Computed values

compound  symmetry  method  result  experiment
WMoF6  P4/mmm  r2SCAN+U  largest atomic magnetic moment 1.74 μB; μ_0M 0.00 T; energy advantage of parallel spin alignment over the best alternative arrangement -103.1 meV per magnetic atom  -
Cr2I3Br3  P1  r2SCAN+rVV10  heat of formation -0.8 eV/atom  -
orthorhombic SrFe2O3Cl2  Immm  r2SCAN+U  heat of formation -1.7 eV/atom  -
cubic Rb2KIrO6  Fm-3m  r²SCAN  atomic volume 17 Å³ per atom  -
tetragonal Rb2NaVO4  P-42_1m  HSE  theoretical E_g 5.3 eV  -
SrBe(OH)4  C2  r2SCAN+rVV10, at 0 K, by one route  spontaneous polarization 60.4 μC/cm²  -
CI6Cl3  Cm  HSE  theoretical E_g 1.8 eV  -
hexagonal YPt4In4  P6_3/mmc  r²SCAN  theoretical density 12.17 g/cm^3; formation energy with respect to competing phases -6 meV atom⁻¹; E_coh 4.87 eV/atom; N(E_F) 0.37 per eV per atom  -
tetragonal KLiCdTe2  I-4m2  r2SCAN+rVV10  theoretical density 4.48 g/cm^3; formation energy with respect to competing phases -23 meV atom⁻¹; E_coh 2.77 eV/atom  -
hexagonal NaI  P6_3mc  GGA-PBE  heat of formation -1.2 eV/atom  NaI (Fm-3m): formation enthalpy = -1.492 eV/atom (298 K, thermochemical table)
LiNb4S8  R3m  r2SCAN, Reuss's bound at 300 K  B_R (300 K, r2SCAN) 26 GPa  -
monoclinic Cs2WO2F4  Cm  HSE06+D3  heat of formation -2.8 eV/atom  -